We ran DFT-PBEsol on CuLaSi (space group P4/nmm, tetragonal) and found that its mass density is 6.325 g/cm3, its mean nearest-neighbour (NN) spacing is 2.661 Å, its lattice parameter a is 4.229 Å, its c-axis lattice parameter is 6.766 Å and its avg. NN distance at the La site (9 neighbors) is 3.080 Å.
When Sr2TiRuO6 (space group P4/mmm) (P4/mmm order with 67% unlike pairs) is calculated with DFT (r2SCAN), the mass density is 5.839 g/cm3 and the mean nearest-neighbour (NN) spacing is 2.101 Å.
When Cu$_{3}$Mg (space group Pmmn, orthorhombic) is calculated with DFT (r2SCAN), the mass density is 6.874 g/cm3, the mean nearest-neighbour (NN) spacing is 2.548 Å, the lattice parameter a is 4.286 Å, the lattice constant b is 5.254 Å, the c-axis lattice parameter is 4.611 Å and the avg. NN distance at the Cu site (12 neighbors) is 2.634 Å.
We ran HSE06+D3 on BiAsSe2Te (space group R-3m) and found that its mass density is 6.914 g/cm3, its mean nearest-neighbour (NN) spacing is 2.783 Å, its lattice parameter a is 4.020 Å, its c-axis lattice parameter is 58.63 Å and its avg. NN distance at the As site (6 neighbors) is 2.804 Å.
We ran HSE06+D3 on SiH$_{4}$ (space group I$\bar{4}$3m, cubic) and found that its mass density is 0.759 g/cm3, its mean nearest-neighbour (NN) spacing is 1.481 Å, its shortest H nearest-neighbour distance is 1.481 Å and its maximum distance from H to its first-shell neighbors is 1.481 Å.
When Au$_{2}$CaGeS$_{2}$Se$_{2}$ (space group P2$_{1}$2$_{1}$2, orthorhombic) is calculated with hybrid DFT (HSE06), the mass density is 5.854 g/cm3, the mean nearest-neighbour (NN) spacing is 2.373 Å, the lattice parameter a is 7.122 Å, the lattice constant b is 8.935 Å, the c-axis lattice parameter is 6.497 Å and the avg. NN distance at the Ca site (6 neighbors) is 3.059 Å.
We ran DFT-PBEsol on HgSbP (space group R3m, rhombohedral) and found that its mass density is 7.922 g/cm3, its mean nearest-neighbour (NN) spacing is 2.765 Å, its lattice parameter a is 3.751 Å, its c-axis lattice parameter is 18.23 Å and its avg. NN distance at the Sb site (3 neighbors) is 2.616 Å.
When C5H3At2N (space group Fmm2) is calculated with r2SCAN+D3(BJ), the mass density is 4.484 g/cm3, the mean nearest-neighbour (NN) spacing is 1.355 Å, the lattice parameter a is 6.812 Å, the lattice constant b is 17.44 Å, the c-axis lattice parameter is 6.197 Å and the average first-shell bond length around the At site is 2.227 Å.
We ran DFT (r2SCAN) on IrCo$_{3}$Rh$_{8}$Mo$_{4}$ (space group Cm, monoclinic) and found that its mass density is 12.04 g/cm3, its mean nearest-neighbour (NN) spacing is 2.624 Å, its lattice parameter a is 10.79 Å, its lattice constant b is 8.615 Å, its c-axis lattice parameter is 5.395 Å and its conventional-cell β is 119.9 deg.
When Ca2ZrO4 (space group I4/mmm) is calculated with hybrid DFT (HSE06), the mass density is 3.886 g/cm3, the mean nearest-neighbour (NN) spacing is 2.089 Å, the lattice parameter a is 4.082 Å, the c-axis lattice parameter is 12.07 Å and the avg. NN distance at the Ca site (9 neighbors) is 2.736 Å.
When U$_{3}$Si$_{2}$B$_{2}$ (space group I4/mmm, tetragonal) is calculated with DFT-PBEsol, the mass density is 11.91 g/cm3, the mean nearest-neighbour (NN) spacing is 2.179 Å, the lattice parameter a is 3.641 Å, the c-axis lattice parameter is 16.66 Å and the average first-shell bond length around the B site is 1.974 Å.
We ran DFT-PBEsol on La$_{2}$SbTe (space group Fd$\bar{3}$m, cubic) and found that its mass density is 6.597 g/cm3, its mean nearest-neighbour (NN) spacing is 3.199 Å, its lattice parameter a is 12.85 Å and its avg. NN distance at the La site (6 neighbors) is 3.213 Å.
We ran DFT (r2SCAN) on CuLi$_{7}$ (space group C2/m, monoclinic) and found that its mass density is 1.277 g/cm3, its mean nearest-neighbour (NN) spacing is 2.750 Å, its lattice constant b is 2.974 Å, its c-axis lattice parameter is 10.05 Å, its conventional-cell β is 104.5 deg and its shortest distance between copper and a neighbouring atom is 2.586 Å.
When Ag$_{4}$Ni$_{3}$Mo (space group R3m, rhombohedral) is calculated with DFT-PBEsol, the mass density is 10.29 g/cm3, the mean nearest-neighbour (NN) spacing is 2.604 Å, the lattice parameter a is 2.715 Å, the c-axis lattice parameter is 53.32 Å and the avg. NN distance at the Mo site (12 neighbors) is 2.807 Å.
When ZnBaGe$_{2}$O$_{6}$ (space group R$\bar{3}$, rhombohedral) is calculated with hybrid DFT (HSE06), the mass density is 5.231 g/cm3, the mean nearest-neighbour (NN) spacing is 1.978 Å, the lattice parameter a is 5.056 Å, the c-axis lattice parameter is 19.10 Å and the avg. NN distance at the Ba site (6 neighbors) is 2.685 Å.
We ran DFT (r2SCAN) on GaLi$_{3}$Zr$_{2}$ (space group Fmmm, orthorhombic) and found that its mass density is 4.239 g/cm3, its mean nearest-neighbour (NN) spacing is 2.688 Å, its lattice parameter a is 5.584 Å, its lattice constant b is 9.321 Å, its c-axis lattice parameter is 16.44 Å and its avg. NN distance at the Li site (3 neighbors) is 2.728 Å.
We ran DFT-PBEsol on YPdMn (space group Pmma) (remark: not the ground state; doubtful) and found that its mass density is 7.495 g/cm3, its mean nearest-neighbour (NN) spacing is 2.458 Å, its lattice parameter a is 3.900 Å, its lattice constant b is 3.932 Å, its c-axis lattice parameter is 7.233 Å and its avg. NN distance at the Pd site (3 neighbors) is 2.551 Å.
We ran DFT (r2SCAN) on CaSiSe$_{3}$ (space group Pm$\bar{3}$m, cubic) and found that its mass density is 4.323 g/cm3, its mean nearest-neighbour (NN) spacing is 2.650 Å, its lattice parameter a is 4.894 Å and its avg. NN distance at the Se site (2 neighbors) is 2.447 Å.
When CoTa (space group Cmcm, orthorhombic) is calculated with DFT (r2SCAN), the mass density is 14.15 g/cm3, the mean nearest-neighbour (NN) spacing is 2.529 Å, the lattice parameter a is 3.014 Å, the lattice constant b is 9.484 Å, the c-axis lattice parameter is 3.938 Å and the avg. NN distance at the Co site (11 neighbors) is 2.655 Å.
When NiCs$_{2}$TeO$_{6}$ (space group P$\bar{3}$m1, trigonal) is calculated with DFT (r2SCAN), the mass density is 4.971 g/cm3, the mean nearest-neighbour (NN) spacing is 2.171 Å, the lattice parameter a is 6.449 Å, the c-axis lattice parameter is 5.083 Å and the avg. NN distance at the Ni site (6 neighbors) is 1.908 Å.
When SnMg$_{4}$S$_{2}$Se$_{3}$ (space group R$\bar{3}$m, rhombohedral) is calculated with DFT (r2SCAN), the mass density is 4.159 g/cm3, the mean nearest-neighbour (NN) spacing is 2.710 Å, the lattice parameter a is 3.852 Å, the c-axis lattice parameter is 48.19 Å and the avg. NN distance at the Mg site (6 neighbors) is 2.692 Å.
We ran DFT (r2SCAN) on ZrIr2SiGe (space group I4mm) and found that its mass density is 11.91 g/cm3, its mean nearest-neighbour (NN) spacing is 2.497 Å, its lattice parameter a is 4.004 Å, its c-axis lattice parameter is 30.08 Å and its avg. NN distance at the Ir site (4 neighbors) is 2.410 Å.
When Pd$_{2}$SbTe$_{3}$ (space group P$\bar{3}$m1, trigonal) is calculated with DFT (r2SCAN), the mass density is 8.060 g/cm3, the mean nearest-neighbour (NN) spacing is 2.699 Å, the lattice parameter a is 8.152 Å, the c-axis lattice parameter is 5.136 Å and the avg. NN distance at the Sb site (3 neighbors) is 2.764 Å.
Measurements on CClN (Pmmn) find a = 3.977, b = 5.684, c = 5.74 Å (diffraction, on the paper's own axes). We ran HSE06+D3 on CClN (space group Pmmn, orthorhombic) and found that its mass density is 1.582 g/cm3, its mean nearest-neighbour (NN) spacing is 1.306 Å, its lattice parameter a is 3.982 Å, its lattice constant b is 5.711 Å, its c-axis lattice parameter is 5.674 Å and its average first-shell bond length around the Cl site is 1.605 Å.